* Al2Ga2SbAs3 (Cmm2): DFT (LDA) V/N 23.7 Å³ per atom
* B4N3P (R-3m), two-dimensional (2D) nanosheet, 2-layer stack: r2SCAN+D3(BJ) energy of cleavage 0.30 J/m^2
* P-copper tungsten sulfide, two-dimensional (2D) nanosheet, 3-layer stack: vdW-DF-cx VBM depth below vacuum 5.79 eV
* indium gallium telluride In4GaTe5 (R-3m), Br_Te (site 2 of 3), 6.67% Br substitution: PW91 electronic density of states near the Fermi level (within about 0.4 eV) 0.462 states/eV per atom
* intermetallic MnAu2Al (Fm-3m), (110)-oriented surface, 4.4-Å-thick slab: DFT-PBEsol surface energy γ 1.18 J/m^2
* zinc germanium nitride (R-3m), V_Ge^{×}, 28-site supercell, all Δμ = 0 relative to the elemental phases: DFT (LDA) (remark: doubtful: it includes the strain energy of another functional's geometry) E_form 4.96 eV
* intermetallic PtSn4 (Ccce), (001)-oriented surface, 12.8-Å-thick slab: DFT-PBEsol mean nearest-neighbor separation 2.696 Å, slab thickness between the outermost nuclei 11.58 Å, smallest interatomic separation 2.634 Å
* Si2GeSn (R3m), (11-20) surface, 4.1 Å film, hydrogen-capped: DFT-PBE VBM depth below vacuum 5.01 eV
* 3R-MoS2 (R3m), sheet, 2 layers: PBE+D3(BJ) energy of cleavage 0.55 J/m^2
* GeSb2Se4 (R3m), sheet, 1 layer: DFT-HSE06 (remark: doubtful) VBM depth below vacuum 4.97 eV
* CdMnCl4 (P2/m), sheet, 1 layer: rev-vdW-DF2 VBM depth below vacuum 6.56 eV
* D0c Pt3Al, V_Al^{×}, 32 atoms per supercell: DFT-PBEsol mean outward relaxation of the nearest neighbours around the defect -0.017 Å, max. displacement of host atoms 0.238 Å
* TiGeSi (C2/c), (001) surface, 10.9 Å film: DFT (LDA) (remark: doubtful: it includes the strain energy of another functional's geometry) surface energy γ 2.09 J/m^2
* TiSSe (P3m1), two-dimensional (2D) nanosheet, 1L nanosheet: PBE+D3(BJ) energy of cleavage 0.53 J/m^2
* calcium cadmium arsenide CaCd2As2 (P-3m1), (11-20)-oriented surface, 8.9-Å-thick slab: DFT-PBE surface energy γ 0.59 J/m^2
* intermetallic Ta3Ga2 (P4/mbm): PET-MAD-S 1.6 (machine-learned potential) ΔEf -0.35 eV atom⁻¹
* zinc-blende gallium phosphide, (110)-oriented surface, 5.8-Å-thick slab: DFT-PBEsol CBM depth below vacuum 5.07 eV [measured: electron affinity 3.74 eV ((110) face, photoemission ionisation energy less the band gap)]
* tantalum pentoxide (Cmmm), (010)-oriented surface, 13.0-Å-thick slab: DFT-PBE (remark: doubtful: it includes the strain energy of another functional's geometry) surface energy γ 0.57 J/m^2
* cobalt iridium carbide Co3IrC (Pm-3m): DFT (LDA) electronic density of states near the Fermi level (within about 0.4 eV) 1.557 states/eV per atom, spin polarization near the Fermi level -15.49 %, largest atomic spin magnetic moment 0.508 μB
* beryllium tin phosphide BeSnP2, film, in (110) orientation,, thickness: approx. 10 Å, indexing: ordered cell: DFT-PBEsol CBM depth below vacuum 4.86 eV
* Zn3S2Se (P3m1), V_Zn^{×} (next to 4 S), 24 atoms per supercell: SCAN (remark: doubtful: the moment doesn't fit the electron count, so bands are partly filled on this k-mesh) net μ_spin per cell 0.781 μB, largest atomic spin magnetic moment 0.097 μB
* SnPbSi2Ge4 (I-4): PET-OMAD-S (machine-learned potential) GH 28.49 GPa, Young's modulus (Voigt–Reuss–Hill average) 73.55 GPa, highest zone-center phonon frequency of the computed cell 373.9 cm-1, enthalpy of mixing ΔH_mix from the I-42m end members SnSi3Ge4 and SnPb3Ge4 8.584 meV/atom, Poisson's ratio (Voigt–Reuss–Hill average) 0.291, aggregate compressional wave velocity VP 4.170 km s⁻¹
* potassium zinc phosphide K4ZnP2 (R-3m), V_K^{×} (10-fold site), 28 atoms per supercell: DFT-PBE mean outward relaxation of the nearest neighbours around the defect -0.124 Å, max. displacement of host atoms 0.398 Å
* PbHCl (P6_3/mmc), V_Cl^{×}, 24 atoms per supercell: DFT-r2SCAN electronic density of states near the Fermi level (within about 0.4 eV) 0.139 states/eV per atom